First-principles data

crystal  space group  theory  remark  volume [Å³ per atom]  experiment
AgAlO2  Pna21  DFT-PBEsol  -  12.6  volume = 12.73 Å³/atom (diffraction)
Mo2Si3C5  Imm2  MACE-MPA-0 (machine-learned potential)  -  11.5  -
rhombohedral Mo$_4$Cr$_9$  R$\bar{3}$m  r2SCAN+rVV10  -  12.8  -
MgZn3Ge2O8  R-3m  rigid-ion Morse (force field)  -  10.1  -
monoclinic Ga$_2$Al$_3$BSb$_5$As  Cm  DFT-PBEsol  -  25.8  -
tetragonal Zr$_2$NbSi$_2$  P4/mbm  DFT-r2SCAN  -  17.7  -
TaMoRh8  Cmmm  HISS  -  14.0  -
monoclinic CoAu$_5$InSn  Pm  DFT-r2SCAN  doubtful  18.1  -
tetragonal RbCl$_2$  I4/mmm  DFT-r2SCAN  -  35.3  -
monoclinic RhCoRu$_2$Ni$_2$  Cm  DFT-r2SCAN  -  12.3  -
tetragonal Sc$_2$HfIn$_3$  P4/mmm  MACE-MPA-0 (machine-learned potential)  -  22.2  -
trigonal Ti$_5$Ru$_7$  P$\bar{3}$m1  DFT-r2SCAN  -  15.3  -
B2 ZrCo  Pm-3m  EAM (force field)  not the ground state  16.1  volume = 16.09 Å³/atom (diffraction)
orthorhombic lead hexafluorozirconate  Cmme  DFT-PBEsol  -  14.0  -
monoclinic cadmium(II) telluride  C2  MACE-MPA-0 (machine-learned potential)  -  32.2  CdTe (F-43m): volume = 34.01 Å³/atom (diffraction)
NaLi2Rh3S6  R-3  SOGGA  -  16.0  -
tetragonal PdAu$_4$Ag$_4$  I4/mmm  EAM (force field)  -  16.6  -
tetragonal Ba$_4$Ru$_4$As$_3$P  I4mm  PET-OMat-S (machine-learned potential)  -  29.3  -
trigonal TaWN$_2$  P3m1  MACE-MPA-0 (machine-learned potential)  -  12.1  -
tetragonal TaSe$_4$  P4/mcc  DFT-PBEsol  -  22.1  -
tetragonal CsK$_2$OCl  P4/mbm  DFT-PBEsol  -  29.2  -
CoCuAl2  Cmme  DFT (LDA)  -  11.8  -
orthorhombic Bi$_3$SbS$_6$  Cmc2$_1$  DFT-PBEsol  -  25.4  -
MgBi2O4  C2/m  DFT-r2SCAN  -  15.0  -